Simulation summary

MgF2 (P6222) was studied in DFT (PBEsol), where its average electron effective mass equals 0.69 m0.
Cr2O9V3 (Cc) was studied in PBE+U, where its ΔE_f equals -2.19 eV/atom.
Within DFT (PBEsol), Ga2Se3 (P6122) is found to have a ΔE_f of -0.53 eV/atom. When Ga2Se3 (phase not stated) is measured, the formation enthalpy is -406 kJ/mol.
Within r2SCAN+rVV10, AgTaO3 (R-3c) (+4.5% uniaxial strain along [1-100]) is found to have a volume of 12.2 Å3/atom. In the lab, unstrained AgTaO3 (R3c) shows a volume of 12.10 Å³/atom (diffraction).
Al2S3 (R-3c) was studied in DFT (PBE), where its average electron effective mass equals 0.46 m0.
Within DFT (PBE), IrMo2Si4Zr (Pm) (remark: doubtful: it includes the strain energy of another functional's geometry) is found to have a ΔE_f of -0.37 eV/atom.
Within PET-OMAD-S (machine-learned potential), CaHf2S6W2 (P4/mmm) is found to have a G_VRH of 37.77 GPa, an aggregate Young's modulus Y (VRH) of 100.5 GPa, a single-crystal elastic constant C11 of 270.4 GPa, a single-crystal elastic constant C12 of 38.98 GPa, a single-crystal elastic constant C13 of 53.73 GPa and a single-crystal elastic constant C33 of 115.0 GPa.
NaSbTe2 (R-3m) (ε_[0001] = +3.6%, uniaxial) was studied in DFT (PBEsol), where its computed direct band gap equals 1.077 eV. As measured, unstrained NaSbTe2 (alloy, Fm-3m) has a band gap of 0.47 eV.
Ba2Te4Zr (I4/mmm) (-2.4% isotropic strain within the (001) plane) was studied in DFT (PBE), where its volume equals 38.1 Å3/atom.
ordered In0.5Al0.5Sb (P-4m2) (-2.25% biaxial (001) strain at constant perpendicular cell length) was studied in DFT (LDA), where its minimum optical phonon frequency ω_min at the Γ point (imaginary modes negative) equals 37.79 cm-1.
Within PET-OMat-S (machine-learned potential), HfSi4Ti2Zr (Pm) is found to have a minimum optical phonon frequency ω_min at the Γ point (imaginary modes negative) of 134.0 cm-1.
Within r2SCAN+D3(BJ), B2NP (Cmm2) (under 2 GPa pressure) is found to have a cell length a of 2.814 Å, a b-axis lattice constant of 6.872 Å, a c lattice constant of 5.005 Å, a crystal density of 2.285 g cm⁻³, a nearest-neighbor distance averaged over all atoms of 1.553 Å and a d_min(B–first shell) of 1.450 Å.
A nanosheet of SSeSnZn was studied in PW91 (remark: doubtful), where its VBM depth below vacuum equals 4.97 eV.
Within DFT (PBEsol), CoFe (I41/amd) is found to have a crystal density of 8.822 g cm⁻³, a nearest-neighbor distance averaged over all atoms of 2.440 Å, a cell length a of 3.451 Å, a c lattice constant of 7.256 Å and a mean distance between the cobalt site and the 12 closest atoms of 2.482 Å. Experimentally, CoFe (phase not stated) has a density of 8.3 g/cm³ (Permendur, nominal 50% Co).
Within BLYP, O8Si2WZr (Pm) is found to have a density of electronic states g(E) within roughly 0.4 eV on either side of the Fermi level of 0.232 states/eV per atom.
Within DFT (PBE), ordered Hf0.5Zr0.5O2 (Pmmn) (remark: doubtful) is found to have a directional harmonic mean hole mass ⟨1/m_h*⟩⁻¹ of 1.273 m0.